Simulation summary

Within rVV10, monoclinic SiAs (external pressure of 3 GPa) (remark: without LO-TO splitting) is found to have a highest zone-center phonon frequency of 504 cm-1.
Within PBEsol+U, MgZnSe2 (P-4m2) (+2.25% shear, axes [100] and [001]) is found to have an energy relative to the unstrained cell of 1.004 meV/atom and a shear stress of 0.588 GPa.
Within r2SCAN, wolframite-type GaTaO4 (uniaxial strain ε = +1% along [100]) is found to have a lowest optical phonon at the zone centre (negative if imaginary) of 115.8 cm⁻¹, a mean electronic relative permittivity of 4.627 and a long-wavelength refractive index (mean over directions) of 2.151.
BaGeAs2O8 (C2/m) (+0.5% biaxial strain in the (001) plane) was studied in PBEsol, where its lowest optical phonon at the zone centre (negative if imaginary) equals 50.77 cm⁻¹.
Within PBEsol, RbTlPdF3Br (Pm) (biaxially strained by +2% in the (001) plane) is found to have an energy relative to the unstrained cell of 2.255 meV/atom and a mean in-plane stress, positive in tension of 0.784 GPa.
YLu5WO12 (P1) was studied in r2SCAN, where its mean distance from Lu to its 7 nearest neighbours equals 2.307 Å.
zinc-blende MgTe (uniaxial strain ε = -2% along [110]) was studied in PET-OMAD-S (machine-learned potential), where its mean lattice thermal conductivity at 300 K equals 9.495 W/(m K) and its mean lattice thermal conductivity at 300 K with a single isotope of each element equals 9.804 W/(m K).
Within MACE-MPA-0+D3(BJ) (machine-learned potential), Al8P5Sb3 (Pm) is found to have a lowest optical phonon at the zone centre (negative if imaginary) of 48.21 cm⁻¹.
InSbS4 (P2/m) (uniaxially strained by -1.5% along [010], zero transverse strain) was studied in HSE06+D3 (remark: without LO-TO splitting), where its highest zone-center phonon frequency equals 365 cm-1.
Within PBEsol, BAl3Sb4 (R3m) (external pressure of 1 GPa) is found to have a lowest optical phonon at the zone centre (negative if imaginary) of 37.58 cm⁻¹.
Within LDA, β-Ga2O3 (C2/m) is found to have a theoretical band gap of 2.2 eV. In the lab, it shows a band gap of 4.8 eV.
Within WC, LiZnPO4 (I-4) (remark: doubtful: it includes the strain energy of another functional's geometry) is found to have a formation energy of -2.2 eV/atom.
Within LDA, NaAgAl2S2Te2 (C2) is found to have a volume of 25 Å³/atom.
Within HSE06, Ba4AuZn (P4/mmm) (on the lattice of Ba4CuZn) is found to have a theoretical band gap of 0.0 eV.
Y4AsP2Se (P2/m) (biaxially strained by -0.75% in the (001) plane) was studied in PBEsol, where its density of states within about 0.2 eV of the Fermi level equals 0.208 states/eV per atom, its energy relative to the unstrained cell equals 1.285 meV/atom and its mean in-plane stress, positive in tension equals -1.217 GPa.
MgCdTe2 (Pm) was studied in r2SCAN, where its theoretical band gap equals 1.7 eV.
Within HSE06, ZnTaNO2 (I4/mcm) is found to have a theoretical band gap of 1.3 eV.
Within r2SCAN, TaFe2Rh (I4/mmm) (lattice fixed to that of CrFe2Rh) is found to have a density of states within about 0.2 eV of the Fermi level of 0.735 states/eV per atom, a mean Fermi velocity of 3.628 10⁵ m/s, a spin polarisation near the Fermi level of -63.40 % and a largest spin moment on one atom of 2.502 μB.
Pb2AlNbO6 (Fm-3m) was studied in r2SCAN (remark: without LO-TO splitting), where its highest zone-center phonon frequency equals 814 cm-1.
Within PBEsol, BaSrNb2O6 (Fm-3m) is found to have a density of states within about 0.2 eV of the Fermi level of 0.237 states/eV per atom.
YScSe2 (P4/mmm) was studied in LDA, where its formation energy equals -1.8 eV/atom.
Within QSGW, MgSiO3 (P21/m) is found to have a theoretical band gap of 9.4 eV. In experiments on MgSiO3 (enstatite, Pbca), the band gap is 8.8 eV (300 K, normal-incidence specular reflectance).
Ga3AlP2As2 (R3m) was studied in PET-OMat-S (machine-learned potential), where its volume equals 22 Å³/atom.
Within SCAN+rVV10, NaCdP (F-43m) is found to have a formation energy of -0.4 eV/atom.
Sc2SnO (R-3m) was studied in SevenNet-0 (machine-learned potential), where its volume equals 17 Å³/atom.
Within HSE06+D3(BJ), NbPtMo2Se8 (Pmm2) is found to have a theoretical band gap of 0.0 eV.
alpha-quartz SiO2 (P3221) (+1.5% uniaxial strain along [0001]) was studied in non-SCC DFTB (tight binding), where its volume equals 12 Å³/atom. As measured, unstrained SiO2 (P3221) has a volume of 12.56 Å³/atom (diffraction).
V2WSi2 (P4/mbm) was studied in HSE06 (remark: doubtful: it includes the strain energy of another functional's geometry), where its formation energy equals -0.5 eV/atom.
Within PET-OMAD-S (machine-learned potential), Ag2HgHfSTe3 (Cm) (remark: without LO-TO splitting) is found to have a highest zone-center phonon frequency of 348 cm-1.
Ti3Mo2Pt (P4/mmm) was studied in EAM (force field), where its shear modulus (Hill average) equals 68.24 GPa, its Young's modulus (Hill average) equals 181.0 GPa, its elastic constant C11 equals 233.7 GPa, its elastic constant C12 equals 142.3 GPa, its elastic constant C13 equals 146.7 GPa and its elastic constant C33 equals 224.7 GPa.
BeCu2SiTe4 (I-42m) was studied in r2SCAN, where its lattice constant a equals 5.810 Å, its lattice constant c equals 11.90 Å, its density equals 5.578 g/cm³ and its mean distance to the nearest neighbour equals 2.515 Å.
NbW (Cmmm) (external pressure of 2.5 GPa) was studied in r2SCAN, where its density of states within about 0.2 eV of the Fermi level equals 0.640 states/eV per atom, its mean Fermi velocity equals 7.343 10⁵ m/s, its Drude plasma energy (mean over directions) equals 8.146 eV and its resistivity times mean free path, ρλ (mean over directions) equals 6.785 10⁻¹⁶ Ω m².